When RhIr₃ in No. 139 is calculated with PET-MAD-S 1.6 (machine-learned potential), the atomic volume is 14.1 Å³/atom.
When Ni₂Ge in No. 62 is calculated with SevenNet-l3i5 (machine-learned potential), the atomic volume is 11.8 Å³/atom.
We ran DFT (PBE) on SnSi₇Ge₈ in No. 216 and found that its atomic volume is 23.0 Å³/atom.
Experiment gives RhSc (Pm-3m) a volume of 16.45 Å³/atom (diffraction). When B2 RhSc in No. 221 is calculated with rVV10, the atomic volume is 17.0 Å³/atom.
We ran MACE-MPA-0 (machine-learned potential) on InBN₂ in No. 8 and found that its atomic volume is 12.3 Å³/atom.
In the lab, SnTe (Fm-3m) shows a volume of 31.55 Å³/atom (diffraction). When rock-salt SnTe in Fm-3m is calculated with r²SCAN+rVV10, the atomic volume is 31.7 Å³/atom.
When Al₅GaP₆ in No. 12 is calculated with GFN1-xTB (tight binding), the atomic volume is 17.7 Å³/atom.
When MgCa₃Se₄ in No. 221 is calculated with DFT (PBEsol), the atomic volume is 24.2 Å³/atom.
We ran r2SCAN meta-GGA on vacancy-ordered double perovskite SnRb₂Br₆ and found that its atomic volume is 34.5 Å³/atom.
We ran PET-MAD-S 1.6 (machine-learned potential) on CuPt-ordered InGaSb2 in R3m and found that its atomic volume is 32.0 Å³/atom.
When Sc₂GeSiO₇ in No. 8 is calculated with r2SCAN meta-GGA, the atomic volume is 12.0 Å³/atom.
When hexagonal Na3Bi in P63/mmc is calculated with DFT-LDA, the atomic volume is 29.0 Å³/atom.
We ran DFT (PBEsol) on WV₂O₈ in No. 3 (remark: doubtful: it relaxed to a cell whose proportions differ from the given one's by over 8%) and found that its atomic volume is 12.8 Å³/atom.
When BaSr3 in Fm-3m is calculated with PET-OMAD-S (machine-learned potential), the atomic volume is 52.9 Å³/atom.
When Ta₅ZrC₆ in No. 12 is calculated with PET-MAD-S 1.6 (machine-learned potential), the atomic volume is 11.4 Å³/atom.
We ran RPBE on Zn₃MgTe₄ in No. 215 and found that its atomic volume is 31.8 Å³/atom.
In experiments on NiSi (Pnma), the volume is 12.15 Å³/atom (diffraction). We ran PET-OMat-S (machine-learned potential) on B20 NiSi in No. 198 and found that its atomic volume is 11.4 Å³/atom.
When TaNbW2Mo2 in Amm2 is calculated with DFT (PBEsol), the atomic volume is 16.1 Å³/atom.
We ran DFT-LDA on Al2In2Sb3N in Cmm2 and found that its atomic volume is 24.9 Å³/atom.
When Sn₃ZrS₈ in No. 10 is calculated with MACE-MPA-0+D3(BJ) (machine-learned potential), the atomic volume is 22.2 Å³/atom.
When TiSe2 (P-3m1) is measured, the volume is 21.80 Å³/atom (diffraction). When 1T-TiSe₂ in No. 164 is calculated with PBE+D3(BJ), the atomic volume is 20.5 Å³/atom.
When rock-salt BaO is calculated with MACE-MPA-0 (machine-learned potential), the atomic volume is 21.8 Å³/atom.
When MoN (P63mc) is measured, the volume is 10.01 Å³/atom (diffraction). We ran DFT (PBE) on MoN in P63/mmc and found that its atomic volume is 10.1 Å³/atom.
When GeSi₃ in No. 148 is calculated with RPBE, the atomic volume is 19.4 Å³/atom.
When BiAu₃ in No. 59 is calculated with PET-MAD-S 1.6 (machine-learned potential) (remark: doubtful: it relaxed to a cell whose proportions differ from the given one's by over 8%), the atomic volume is 21.1 Å³/atom.
We ran PET-OMAD-S (machine-learned potential) on AlGa₃B₂P₆ in No. 8 and found that its atomic volume is 16.9 Å³/atom.
We ran r2SCAN meta-GGA on Ga₃Al₅Au₄ in No. 215 and found that its atomic volume is 18.2 Å³/atom.
When SrPdPt4 in P-6m2 is calculated with DFT (PBEsol), the atomic volume is 18.2 Å³/atom.
When RuMnO₃ in No. 161 is calculated with r2SCAN meta-GGA (remark: doubtful), the atomic volume is 10.3 Å³/atom.
We ran SevenNet-l3i5 (machine-learned potential) on ScAl2InO6 in R3 and found that its atomic volume is 10.3 Å³/atom.
When Sn₂GePb in No. 5 is calculated with DFT (PBE), the atomic volume is 35.0 Å³/atom.
We ran PET-OMat-S (machine-learned potential) on Pd3PtGe2Si2 in Pm and found that its atomic volume is 15.9 Å³/atom.